DFT results

AM05 predicts that InPbI<sub>3</sub> (#63) has a calculated smallest direct gap of 1.837 eV. GW (G₀W₀@r2SCAN) gives CuNbO<sub>3</sub> (#14) ((001) in-plane biaxial strain of -1%) a calculated smallest direct gap of 1.317 eV and a median photon energy of the optical transitions of 4.879 eV. In experiments on unstrained CuNbO3 (C2/m), the smallest direct gap is 2.09 eV (powder, diffuse reflectance). MS2 predicts that alpha-quartz GeO<sub>2</sub> (#152) (-3% axial strain along [0001] at fixed cross-section) has a calculated smallest direct gap of 4.103 eV. Measurements on unstrained GeO2 (hexagonal, quartz type, P3121) find a band gap of 6.6 eV. r2SCAN+D3(BJ) gives beta-acetonitrile (C2H3N) (Cmc21) (at 3 GPa) a calculated smallest direct gap of 6.638 eV. HSE06+D3 gives C<sub>4</sub>H<sub>12</sub>P<sub>10</sub>S<sub>8</sub> (#2) (under an applied pressure of 2 GPa) a calculated smallest direct gap of 1.268 eV and a hole effective mass (harmonic mean over directions) of 0.742 m_0. sX-LDA predicts that LuCuO<sub>3</sub> (#57) (+2.25% [010]/[001] shear strain) has a calculated smallest direct gap of 2.930 eV and a median photon energy of the optical transitions of 5.435 eV. DD-r2SCANH gives Ca3MgZn2N2P2 (Pm) a calculated smallest direct gap of 1.980 eV and a median photon energy of the optical transitions of 5.049 eV. evGW0@PBEsol predicts that C<sub>2</sub>H<sub>4</sub>N<sub>4</sub> (#14) has a calculated smallest direct gap of 7.656 eV. M11 gives C<sub>4</sub>Cl<sub>3</sub>CoO<sub>4</sub>Si (#146) a calculated smallest direct gap of 10.89 eV. GW (G₀W₀@PBEsol) predicts that Sn<sub>4</sub>Se<sub>3</sub>SC<sub>4</sub>N<sub>4</sub>F<sub>4</sub> (#6) ((001) in-plane biaxial strain of -1.5%) has a calculated smallest direct gap of 4.196 eV. AM05 gives LuF<sub>3</sub> (#221) (uniaxial strain ε = +2.4% along [001]) a calculated smallest direct gap of 6.488 eV. HSE06@PBE gives defect chalcopyrite CdAl<sub>2</sub>Se<sub>4</sub> (#82) (+1.6% biaxial (001) strain at constant perpendicular cell length) a calculated smallest direct gap of 2.831 eV. In experiments on unstrained CdAl2Se4 (I-4), the band gap is 2.95 eV (single crystal, 295 K, transmittance and reflectance).